Computed values

When Sc3RuCoAl3Ga (space group P-6) is calculated with PBEsol, the ΔHf is -0.61 eV atom⁻¹.

We ran LDA on Al2Ti2GeO9 (space group C2/m, #12) (remark: doubtful: it includes the strain energy of another functional's geometry) and found that its ΔHf is -2.95 eV atom⁻¹.

When Ta4Nb5 (space group P-3m1, #164) is calculated with r²SCAN+SOC (remark: doubtful: it includes the strain energy of another functional's geometry), the ΔHf is 0.00 eV atom⁻¹.

We ran BEEF-vdW on Ga7Te10 (space group R32, #155) (remark: doubtful: it includes the strain energy of another functional's geometry) and found that its ΔHf is -0.33 eV atom⁻¹. Experimentally, it has a formation enthalpy of -958 kJ/mol (relying on a tabulated enthalpy of Ga₂Te₃, at 298 K, by the electromotive force method).

When Pb3Sn2Se5 (space group Immm) is calculated with HSE06, the ΔHf is -0.52 eV atom⁻¹.

We ran N12 on cobalt(II) tellurite (CoTeO3) (space group Pnma, #62) (remark: not the ground state) and found that its ΔHf is -0.85 eV atom⁻¹.

We ran HSE06 on TaNb3C2 (space group Pmn21, #31) (remark: doubtful: it includes the strain energy of another functional's geometry) and found that its ΔHf is -0.72 eV atom⁻¹.

When AgAl3In2Se8 (space group P-4, #81) is calculated with SCAN (remark: doubtful: it includes the strain energy of another functional's geometry), the ΔHf is -0.77 eV atom⁻¹.

When GaSc2Al2N5 (space group C2/m, #12) is calculated with PET-MAD-S 1.6+D3(BJ) (machine-learned potential), the ΔHf is -1.54 eV atom⁻¹.

When Ag3Zn6Ga2BO12 (space group I222) is calculated with r2SCAN, the ΔHf is -1.53 eV atom⁻¹.

We ran MS-PBEl on Hf6Ta2Si2GeC (space group C2, #5) and found that its ΔHf is -0.47 eV atom⁻¹.

We ran PBEsol on Sc3GaAl2P6 (space group C222) and found that its ΔHf is -0.69 eV atom⁻¹.